Crystal, Symmetry, System, Theory, Remark, Result, experimental value
zincblende gallium phosphide, F4̄3m, -3% biaxial strain parallel to (001), DFT-PBE, -, volume 20 Å³ per atom, unstrained GaP (F-43m): volume 20.24 Å³/atom (diffraction)
CuIn2Se3Br, P1, "+2% uniaxial strain along [100], other dimensions held", MACE-MPA-0 (machine-learned potential), -, "energy relative to the unstrained cell 1.049 meV/atom; uniaxial stress, positive in tension 0.570 GPa", -
C₂SiW, Pmn2₁, -, DFT (r2SCAN), -, density of states within about 0.2 eV of the Fermi level 0.439 states/eV per atom, -
ZnAl2O4 spinel, Fd-3m, -, DFT-PBE, -, Poisson's ratio (Hill average) 0.276; longitudinal speed of sound in a polycrystal 8.490 km/s; transverse speed of sound in a polycrystal 4.723 km/s; elastic Debye temperature 732.7 K, -
Mg2Cd4S3Se3, P3m1, at 4 GPa, WC, -, hole mass (harmonic mean over directions) 0.373 m_e, -
Li8PbO6, R-3, -0.8% uniaxial strain along [0001], DFT-PBEsol, -, volume 9 Å³ per atom, unstrained Li8PbO6 (R-3): volume 9.24 Å³/atom (diffraction)
AlIn₂O₆Y, R3, -, SCAN, -, calculated smallest direct gap 3.034 eV, -
Li₄O₄W, I4/mmm, -, MACE-MPA-0 (machine-learned potential), -, shear modulus (Hill average) 44.97 GPa; Young's modulus (Hill average) 116.1 GPa; elastic constant C11 174.0 GPa; elastic constant C12 68.35 GPa; elastic constant C13 58.50 GPa; elastic constant C33 126.6 GPa, -
BaCaO₆Ti₂, I4̄2m, -, rigid-ion Morse (force field), doubtful; without LO-TO splitting, top optical phonon 847 cm⁻¹, -
Na₂NbO₆Ta, P4/m, -, MACE-MPA-0 (machine-learned potential), -, lowest optical phonon at the zone centre (negative if imaginary) -130.8 cm⁻¹, -
Al₃GaIn₂N₆, Cm, -, DFT-PBEsol, -, lattice constant a 12.03 Å; lattice constant b 3.245 Å; lattice constant c 7.710 Å; density 5.296 g/cm³; mean distance to the nearest neighbour 1.939 Å; β of the conventional cell 104.7 °, -
Au₄GaPb, R3, -, PET-OMat-S (machine-learned potential), without LO-TO splitting, top optical phonon 162 cm⁻¹, -